Simulation summary

Experiment gives unstrained GaN (P63mc) a volume of 11.52 Å³/atom (diffraction). r2SCAN+D3(BJ) gives zinc-blende GaN (+3% uniaxial deformation along [111]) a volume of 12 Å³ per atom.